Simulation summary

orthorhombic W-Nb-Ru-Ni compound WNbRuNi (Pmmm, no. 47) was studied in LDA (remark: doubtful: it includes the strain energy of another functional's geometry), where its ΔEf equals -0.07 eV per atom.
Within PET-OMAD-S (machine-learned potential), monoclinic barium mercury bismuth antimonide Ba2HgBiSb (P2_1/m, no. 11) is found to have a polycrystalline shear modulus in the Voigt-Reuss-Hill approximation of 12.01 GPa, an isotropic Young's modulus in the Voigt–Reuss–Hill (VRH) scheme of 31.59 GPa, a highest Γ-point phonon frequency of the simulation cell of 113.1 1/cm, a VRH Poisson's ratio of 0.316, a longitudinal sound speed in the polycrystalline material of 2.500 km s⁻¹ and a polycrystalline shear wave velocity of 1.297 km s⁻¹.
tetragonal CuAl3As2Se2 (P-4m2, no. 115) was studied in LC-ωPBE, where its calculated direct gap Eg,dir equals 6.715 eV.
Within HISS, triclinic CH2N4 (P1, no. 1) (6 GPa) is found to have a calculated band-gap energy of 6.31 eV.
Within PBEsol, tetragonal ordered AlAs0.8Sb0.2 (I-4, no. 82) is found to have a min. optical phonon freq. at Γ (imag. as negative) of 94.80 1/cm, an average ε∞ of 10.15, a lattice thermal conductivity (κxx + κyy + κzz)/3 at 300 K of 36.40 W m-1 K-1, a phonon thermal conductivity κph in the plane normal to c at 300 K of 36.30 W m-1 K-1, a κL along the c axis at 300 K of 36.62 W m-1 K-1 and a κl,avg (300 K, no isotope scattering) of 36.73 W m-1 K-1.
trigonal hafnium tin selenide Hf2SnSe6 (P-3m1, no. 164) (+1.5% (0001) biaxial strain) was studied in LDA (remark: doubtful: the gap is so narrow that the bands may be crossed or inverted), where its calculated direct gap Eg,dir equals 0.932 eV.
hexagonal strontium zinc aluminum silicide Sr3ZnAl3Si2 (P-62m, no. 189) was studied in HISS, where its calculated band-gap energy equals 0.00 eV.
Within GFN1-xTB (tight binding), tetragonal Ga4P2AsSb (I-4, no. 82) is found to have a polycrystalline shear modulus in the Voigt-Reuss-Hill approximation of 31.69 GPa, an isotropic Young's modulus in the Voigt–Reuss–Hill (VRH) scheme of 81.40 GPa, an elastic stiffness coefficient c11 of 92.16 GPa, an elastic stiffness coefficient c12 of 47.70 GPa, an elastic stiffness coefficient c13 of 48.66 GPa and an elastic stiffness coefficient c33 of 91.71 GPa.
TaGe2 (P6222) was studied in PBEsol, where its cell volume per atom equals 15.8 Å^3/atom. When it is measured, the volume is 15.79 Å³/atom (diffraction).
orthorhombic calcium silver gold antimonide Ca4Ag3AuSb4 (Imm2, no. 44) was studied in LDA (remark: doubtful: it includes the strain energy of another functional's geometry), where its ΔEf equals -0.73 eV per atom.
Within DD-r2SCANH, zinc-blende CdS (F-43m) (+1.5% uniaxial strain along [111], other dimensions held) is found to have a calculated band-gap energy of 2.37 eV. Experimentally, unstrained CdS (zincblende, F-43m) has a band gap of 2.4 eV (300 K, direct).
tetragonal magnesium beryllium mercury sulfide MgBeHg2S4 (I-42m, no. 121) was studied in HSE06, where its calculated band-gap energy equals 2.09 eV.